DFT results

C5H10N10O2 (space group P-1, triclinic), 1 GPa; r2SCAN+D3(BJ); volume: 9.4 Å³ per atom; vs observed: C5H10N10O2 (P-1) at ambient pressure: volume 10.41 Å³/atom (100 K, diffraction)